We ran DFT-HSE06 on ordered Ga1.5Al1.5P2N [P3m1] (-3.6% (11-20) biaxial strain) and found that its calculated minimum vertical band gap is 0.623 eV, its E_strain is 33.53 meV/atom and its average of the two in-plane principal stresses (tension taken as positive) is -9.049 GPa. We ran HSE06+D3(BJ) on ordered WS1.5Se0.5 [R3m] (-1.2% (0001) biaxial strain) and found that its calculated minimum vertical band gap is 2.351 eV. When chalcopyrite-type zinc tin antimonide (-1% (110) biaxial strain) is calculated with HSEsol+SOC, the calculated minimum vertical band gap is 0.385 eV, the E_strain is 2.067 meV/atom and the average of the two in-plane principal stresses (tension taken as positive) is -1.084 GPa. Measurements on unstrained ZnSnSb2 (I-42d) find a band gap of 0.4 eV. We ran evGW@r²SCAN on Ga3AlN3P [R3m] (-1.5% (0001) biaxial strain) and found that its calculated minimum vertical band gap is 1.054 eV.